DFT results

crystal & symmetry & case & method & remark & result & lab value \\
\hline
8H-SiC & P63mc & +3% uniaxial strain along [1-100] & r2SCAN0 & - & calculated electronic band gap 3.41 eV & unstrained SiC (8H, P63mc): band gap 2.86 eV (indirect, exciton gap) \\
ScOCl & Pmmn & - & r2SCAN+D3(BJ) & - & V/N 18.4 A^3/atom & - \\
GeHfO4 & C2221 & - & HSE06 & - & enthalpy of formation -2.53 eV atom⁻¹ & - \\
LiCu2Si & Fm-3m & at 10 GPa & PBEsol & without LO-TO splitting & ω$_{max}$(Γ) 493 cm-1 & - \\
GaCo$_2$Fe & Fm-3m, #225 & uniaxial strain ε = -1.5% along [111] & HSE06 & - & calculated electronic band gap 0.00 eV & unstrained GaCo2Fe (Fm-3m): band gap 0 eV (metallic, no gap) \\
AlScF$_6$ & Fm-3m, #225 & cell parameters taken from YAlF$_6$ & HSE06 & - & calculated electronic band gap 8.33 eV & - \\
InSnRbF$_6$ & P1, #1 & - & RS-DDH & - & calculated direct gap E$_g$,dir 7.146 eV & - \\
Ni2In & Fd-3m & - & SevenNet-l3i5 (machine-learned potential) & - & V/N 14.1 A^3/atom & Ni2In (P63/mmc): volume 13.56 Å³/atom (diffraction) \\
Hf2ZrS4Se2 & Cm & - & MACE-MPA-0+D3(BJ) (machine-learned potential) & - & enthalpy of formation -1.58 eV atom⁻¹ & - \\
Ru$_2$ScGeP & I4mm, #107 & - & LDA & - & density of states within about 0.2 eV of the Fermi energy 0.350 states/eV per atom & - \\
Nb$_2$TaN$_3$ & P-62c, #190 & - & PBEsol & - & V/N 11.2 A^3/atom & - \\
BeS & P4/nmm, #129 & - & r2SCAN+D3(BJ) & - & softest optical mode frequency at q = 0 (negative if unstable) 252.8 cm-1; lattice thermal conductivity at 300 K, averaged over x, y and z 50.73 W m-1 K-1; lattice thermal conductivity perpendicular to the c axis at 300 K 74.46 W m-1 K-1; c-axis lattice thermal conductivity at 300 K 3.270 W m-1 K-1; average lattice thermal conductivity of the isotopically pure crystal at 300 K 51.95 W m-1 K-1 & - \\